DFT results

crystal, symmetry, experiment, theory, remark, result
NaCuZrSe3, Pnma, "optical gap = 1.0 eV (at an unstated temperature, by diffuse reflectance, on a powder)", HSE06, -, calculated minimum direct band gap 1.00 eV; calculated Eg^SOC 0.97 eV
BaSiO3, R-3m, -, HSE06, -, calculated minimum direct band gap 5.59 eV; calculated Eg^SOC 5.32 eV
HfGeSe3, Pnma, -, HSE06, -, calculated minimum direct band gap 1.32 eV
Cd2SnO4, Pbam, -, HSE06, -, calculated minimum direct band gap 2.12 eV; calculated Eg^SOC 2.08 eV; density 7.63 g/cm3; energy relative to competing phases 21 meV per atom
aluminate sodalite Sr4Al6O12Se, -, -, HSE06, -, calculated minimum direct band gap 4.13 eV
Sr2NbO3N, Cmcm, -, HSE06, -, calculated minimum direct band gap 1.51 eV
Li2MgF4, P4122, -, HSE06, -, calculated minimum direct band gap 10.12 eV
BiScSe3, P21/m, -, HSE06, -, calculated minimum direct band gap 1.90 eV; calculated Eg^SOC 0.84 eV
Ruddlesden-Popper Sr3Fe2O6, I4/mmm, -, r2SCAN+U, -, calculated minimum direct band gap 2.47 eV
CuGeAsS, R3m, -, HSE06, -, calculated minimum direct band gap 0.34 eV; density 4.97 g/cm3; energy relative to competing phases -32 meV per atom
cubic double perovskite Sr2AlSbO6, -, -, HSE06, -, calculated minimum direct band gap 4.13 eV
CaHg2ZnTe4, I-4, -, HSE06, -, calculated minimum direct band gap 1.37 eV
Ir3Si5, P21/c, "band gap = 1.2 eV (monoclinic, 300 K), density = 10.17 g/cm³ (monoclinic)", HSE06, -, calculated minimum direct band gap 1.58 eV; calculated Eg^SOC 1.49 eV; density 10.20 g/cm3; energy relative to competing phases -59 meV per atom
Nd3S2I5, Pnma, -, HSE06, 4f levels left out, calculated minimum direct band gap 2.70 eV; calculated Eg^SOC 2.48 eV
InSn2S4, P21/m, -, r2SCAN+rVV10, -, calculated minimum direct band gap 0.21 eV; calculated Eg^SOC 0.19 eV
Ruddlesden-Popper Sr2TiO4, I4/mmm, "band gap = 3.33 eV (Ruddlesden-Popper n=1 layered perovskite, tetragonal, powder, UV-Vis diffuse reflectance)", HSE06, -, calculated minimum direct band gap 3.71 eV; calculated Eg^SOC 3.52 eV